First-principles data

According to r2SCAN, Pd5Sb [Cmmm] has a volume per atom of 15.7 A^3/atom.
At the r2SCAN level, Na3GaSiO5 [Pna2_1, orthorhombic] shows a volume per atom of 12.7 A^3/atom.
At the r²SCAN+D4 level, SbAsOSeS [P2_1/c, monoclinic] shows a volume per atom of 23.6 A^3/atom.
At the HSE06 level, calcite calcium carbonate shows a volume per atom of 12.4 A^3/atom. In the lab, it shows a volume of 12.26 Å³/atom (diffraction).
According to r2SCAN, Ir3Si2 [P-3m1] has a volume per atom of 14.1 A^3/atom.
According to PBEsol, Ta3W5Mo4 [C2/m, monoclinic] has a volume per atom of 16.0 A^3/atom.
According to r²SCAN+rVV10, Bi2CoIrSe2 [P21] has a volume per atom of 20.0 A^3/atom.
According to r2SCAN, La2MgPdO6 [P21/c] has a volume per atom of 12.3 A^3/atom.